Computed values

chalcopyrite zinc tin phosphide (I-42d), +2% (001) biaxial strain, out-of-plane dimension fixed
functional: B3LYP
energy at which optical absorption first reaches 10 per micrometre: 2.632 eV
589 nm reflectivity: 31.36 %
real part of the complex refractive index at 589 nm: 3.537
imaginary part of the refractive index at 589 nm: 0.163
real part of the complex refractive index at 193 nm: 1.826
imaginary part of the refractive index at 193 nm: 2.806

CdSb2 (Pa-3)
functional: HSE
remark: doubtful: it includes the strain energy of another functional's geometry
energy relative to the I4122 phase: 247.2 meV per atom

cubic Sr2VPtO6 (Fm-3m)
functional: EV93
remark: doubtful
DOS within ~0.2 eV of E_F: 0.492 states/eV per atom

monoclinic Ta2WMo6 (C2/m)
functional: MACE-MPA-0 (machine-learned potential)
shear modulus (VRH average): 114.3 GPa
E_Hill: 306.3 GPa
Hill-averaged Poisson ratio: 0.340
isotropic aggregate V_P: 6.086 km/s
v_t (polycrystal): 2.994 km/s
θ_D from the mean sound velocity: 395.3 K

orthorhombic RuGeO4 (Cmmm)
functional: BEEF-vdW
calculated VBM–CBM gap: 0.00 eV

rhombohedral Na2LiCu3Si6 (R32)
functional: r²SCAN
density: 2.651 g/cm3
mean nearest-neighbour distance: 2.453 Å
unit-cell edge length a: 6.825 Å
unit-cell edge length c: 19.20 Å
average distance from the Si site to its first coordination shell: 2.265 Å

rhombohedral SrPd4O8 (R-3m)
functional: GGA-PBEsol
average volume per atom: 14.8 A^3/atom

monoclinic BeHgZnCdS4 (Cm)
functional: GGA-PBEsol
E_f: -0.63 eV atom⁻¹

monoclinic InSnS3 (C2/m)
functional: rev-vdW-DF2
average volume per atom: 24.8 A^3/atom

tetragonal Sr2PdH4 (I4/mmm)
functional: DFT-LDA
calculated min. direct gap: 1.310 eV

tetragonal GST124 (I-4m2)
functional: MACE-MPA-0 (machine-learned potential)
average volume per atom: 32.1 A^3/atom

cubic Mn3Ge (Pm-3m), 120° spin structure
functional: GGA-PBEsol
DOS within ~0.2 eV of E_F: 0.850 states/eV per atom
mean magnitude of the group velocity on the Fermi surface: 2.101 10⁵ m/s
largest atomic spin magnetic moment: 2.357 μB
measured: Mn3Ge (hexagonal, breathing kagome, P63/mmc): ordered moment 2.2 μB (for Mn, 10 K, polarized neutron diffraction)

Ta2NiAs (P21/m), +2% biaxial strain in the (100) plane
functional: vdW-DF3-opt1
DOS within ~0.2 eV of E_F: 0.552 states/eV per atom

orthorhombic lithium metagermanate (Imm2)
functional: r²SCAN
E_f: -2.09 eV atom⁻¹

NbSn4S8Se2 (P3m1), +1.5% shear strain between [11-20] and [0001]
functional: rev-vdW-DF2
DOS within ~0.4 eV of E_F: 0.180 states/eV per atom
strain energy E_s: 0.183 meV per atom
shear stress τ: 0.168 GPa

tetragonal U2RhC2 (I4/mmm)
functional: PBEsol+SOC
remark: doubtful
DOS within ~0.2 eV of E_F: 2.089 states/eV per atom
largest atomic spin magnetic moment: 0.438 μB
maximum magnitude of the site-projected orbital moment: 0.401 μB

orthorhombic CsSnI2Br (Pmmm)
functional: PBEsol+D3(BJ)
E_f: -1.34 eV atom⁻¹

VO2 (Cmcm)
functional: r²SCAN
remark: doubtful: the run may have ended in a false, metastable or unconverged electronic or spin state
unit-cell edge length c: 6.170 Å
density: 3.892 g/cm3
mean nearest-neighbour distance: 1.758 Å
shortest center-to-vertex distance in the V coordination polyhedron: 1.678 Å
longest V–neighbour distance in the first coordination sphere: 2.025 Å
measured: VO2 (P21/c): density 4.65 g/cm³

orthorhombic calcium scandate (Pnma), under uniaxial strain of +4.5% in the [010] direction, other dimensions fixed
functional: HSE
calculated VBM–CBM gap: 5.20 eV

Co5Al6 (Immm)
functional: PET-OMat-S (machine-learned potential)
minimum optical phonon frequency ω_min at the Γ point (imaginary modes negative): 147.3 cm^-1

cubic ScNiZnAl (F-43m)
functional: HSE
K_0: 113 GPa

tetragonal Ru8Si (I4/mmm), under uniaxial strain of +2.4% in the [110] direction, other dimensions fixed
functional: HSE
calculated VBM–CBM gap: 0.00 eV

Pb2ZnSnTe4 (P2/m)
functional: GGA-PBEsol
E_f: -0.26 eV atom⁻¹

cubic Mo3Hg (Pm-3n)
functional: PBEsol+DMFT
maximum dynamically screened moment of a d shell in the paramagnetic state: 0.030 μB
largest instantaneous d-shell magnetic moment: 1.784 μB
mass enhancement m*/m: 1.123

rhombohedral Mn2MoN (R3m), -2% (11-20) biaxial strain
functional: HSE
calculated VBM–CBM gap: 0.00 eV

triclinic C16H8N2 (P-1), external pressure of 2 GPa
functional: HSE06+D3
unit-cell edge length a: 3.633 Å
unit-cell edge length b: 8.062 Å
unit-cell edge length c: 8.808 Å
density: 1.567 g/cm3
mean nearest-neighbour distance: 1.166 Å
shortest center-to-vertex distance in the N coordination polyhedron: 1.156 Å
measured: C16H8N2 (P-1): a = 3.798, b = 8.391, c = 9.099 Å (103 K, X-ray diffraction, on the paper's own axes)

tetragonal Sr2TiRuO6 (I4/mmm)
functional: GGA-PBEsol
average volume per atom: 11.8 A^3/atom

orthorhombic MoIrCo5Al (Amm2)
functional: r²SCAN
DOS within ~0.2 eV of E_F: 1.094 states/eV per atom

tetragonal BaCdO2 (P4/mmm)
functional: GGA-PBEsol
K_0: 93 GPa

orthorhombic Co3Au2AgPb2 (Amm2)
functional: GGA-PBEsol
DOS within ~0.2 eV of E_F: 0.981 states/eV per atom
spin polarisation of the electronic states near the Fermi level: -63.84 %
largest atomic spin magnetic moment: 1.744 μB

Y2TaN3O (Immm)
functional: RPA@r2SCAN
E_f: -1.87 eV atom⁻¹

rhombohedral Sn3CuAg2 (R-3c)
functional: HSE
average volume per atom: 21.9 A^3/atom